Crystal & Symmetry & Case & Functional & Remark & Computed minimum direct band gap [eV] & observed \\
\hline
epsilon-MoO3 & - & (001) biaxial strain, ε = +3% & HSE06 & - & 4.493 & MoO3 (orthorhombic alpha-MoO3, Pnma): smallest direct gap 3.2 eV (nanostructure, diffuse reflectance spectroscopy) \\
CdPt3O6 & No. 65 & - & HSE06 & - & 1.194 & - \\
B3P2Sb & P3m1 & +1% biaxial strain in the (0001) plane & SCAN & - & 1.691 & - \\
ordered Si0.5Ge0.5 & No. 166 & (11-20) biaxial strain, ε = +3% & HSE06 & - & 1.146 & - \\
AlInCuLiTe4 & No. 82 & - & HSE06 & - & 2.095 & - \\
ZnHgCa2Se4 & No. 160 & - & GW (G0W0 from HSE06) & - & 1.767 & - \\
ordered Ge0.5Si0.5C & No. 187 & - & HSE06+D3(BJ) & - & 2.431 & - \\
MoZrS4 & No. 6 & - & HISS+SOC & doubtful & 0.336 & - \\
MgSiO3 & No. 12 & - & HSE06 & - & 6.884 & MgSiO3 (enstatite, Pbca): band gap 8.8 eV (300 K, normal-incidence specular reflectance) \\
PtK2S2 & No. 36 & pressure: 3 GPa & AM05 & - & 1.723 & - \\
Ga2AlP2Bi & No. 44 & same cell size and shape as Ga2AlP2Sb & HSE06 & - & 0.927 & - \\
NbScO4 & No. 30 & - & GW (G0W0 from HSE06) & - & 5.620 & NbScO4 (P2/c): optical gap 4.8 eV (from a fit with excitons, not a Tauc plot, at room temperature, by diffuse reflectance, on a powder) \\